With HSE03, we obtain for a Se$_{\mathrm{Cl}}$ center in manganese(II) chloride in C2/m (substitution level 1/24) a calculated maximum gap around the Fermi energy of 2.789 eV, a calculated energy gap between occupied and unoccupied states of 0.639 eV, a M$_{tot}$ per cell of 1 μ_B and a highest spin moment of any atom of 4.495 μ_B. Calculations on nitratine (sodium nitrate) in R$\bar{3}$c with SCAN yield a calculated maximum gap around the Fermi energy of 3.481 eV and a calculated energy gap between occupied and unoccupied states of 3.481 eV. Calculations on a V$_{\mathrm{Mn}}^{0}$ center in manganese sulfide in I$\bar{4}$m2 (+2% biaxial strain in the (001) plane, 32-atom supercell) with GGA-PBE (remark: doubtful: the moment doesn't fit the electron count, so bands are partly filled on this k-mesh) yield a calculated maximum gap around the Fermi energy of 0.918 eV and a calculated energy gap between occupied and unoccupied states of 0.000 eV. Calculations on a V$_{\mathrm{S}}^{0}$ center (site 5 of 6) in ordered WS$_{1.2}$Se$_{0.8}$ in Cm (30-site supercell) with HSE06@PBE yield a calculated maximum gap around the Fermi energy of 1.146 eV and a calculated energy gap between occupied and unoccupied states of 1.146 eV. Calculations on cristobalite-type boron phosphate with HSE03 yield a calculated maximum gap around the Fermi energy of 8.822 eV and a calculated energy gap between occupied and unoccupied states of 8.822 eV. Calculations on a neutral N interstitial in MnTe in Cmc21 (32-atom cell) with DFT-LDA yield a calculated maximum gap around the Fermi energy of 0.520 eV and a calculated energy gap between occupied and unoccupied states of 0.520 eV. As measured, undoped MnTe (P63/mmc) has a band gap of 1.27 eV. Calculations on a Sb$_{\mathrm{Te}}$ center (site 2 of 2) in ordered Cd$_{0.4}$Zn$_{0.6}$S$_{0.6}$Te$_{0.4}$ in R3m (substitution level 1/8) with r2SCAN+D3(BJ)-ATM (remark: doubtful: the moment doesn't fit the electron count, so bands are partly filled on this k-mesh) yield a calculated maximum gap around the Fermi energy of 0.418 eV and a calculated energy gap between occupied and unoccupied states of 0.000 eV. Calculations on barium aluminum tantalate in P4/mmm with HSE yield a calculated maximum gap around the Fermi energy of 2.278 eV and a calculated energy gap between occupied and unoccupied states of 2.278 eV. Calculations on a Ge$_{\mathrm{Ga}}$ center in ordered Al$_{0.5}$Ga$_{0.5}$N in R$\bar{3}$m (25% Ge doping) with GGA-PBEsol yield a calculated maximum gap around the Fermi energy of 0.517 eV and a calculated energy gap between occupied and unoccupied states of 0.000 eV. Calculations on a neutral Se-on-S antisite in SnSSe in P-3m1 (24-atom cell) with HSE yield a calculated maximum gap around the Fermi energy of 1.418 eV and a calculated energy gap between occupied and unoccupied states of 1.418 eV. As measured, SnSSe (alloy, P-3m1) has a band gap of 1.59 eV (nanostructure, diffuse reflectance). With HSE, we obtain for ScInAlN3 in P3m1 a calculated maximum gap around the Fermi energy of 2.900 eV and a calculated energy gap between occupied and unoccupied states of 2.900 eV. With r²SCAN, we obtain for a F$_{\mathrm{O}}$ center (3-fold site) in ordered Zr$_{0.75}$Ti$_{0.25}$O$_2$ in Fmm2 (substitution level 1/16) a calculated maximum gap around the Fermi energy of 3.387 eV and a calculated energy gap between occupied and unoccupied states of 0.000 eV. With r2SCAN0, we obtain for ordered AlP$_{0.4}$As$_{0.6}$ in R3m a calculated maximum gap around the Fermi energy of 2.901 eV and a calculated energy gap between occupied and unoccupied states of 2.901 eV. With PW91, we obtain for zinc-blende cadmium telluride a calculated maximum gap around the Fermi energy of 0.606 eV and a calculated energy gap between occupied and unoccupied states of 0.606 eV. Measurements on it find a band gap of 1.5 eV (sphalerite, at Γ). Calculations on a P$_{\mathrm{O}}$ center (next to 3 Mg and 1 Zn) in ordered Mg$_{0.5}$Zn$_{0.5}$O in R3m (biaxial ε$_∥$ = +3% in (0001) ({111} in cubic indices), 1/14 substitution) with PBEsol0 yield a calculated maximum gap around the Fermi energy of 1.253 eV, a calculated energy gap between occupied and unoccupied states of 0.000 eV, a M$_{tot}$ per cell of 1 μ_B and a highest spin moment of any atom of 0.347 μ_B. Experiment gives Mg0.5Zn0.5O (alloy) a band gap of 4.5 eV (film). Calculations on a V$_{\mathrm{Se}}^{0}$ center (next to 3 Cd and 1 Mg) in ordered Mg$_{0.5}$Cd$_{0.5}$Se in R3m (28-site supercell) with HSE06@PBE yield a calculated maximum gap around the Fermi energy of 2.347 eV and a calculated energy gap between occupied and unoccupied states of 2.347 eV.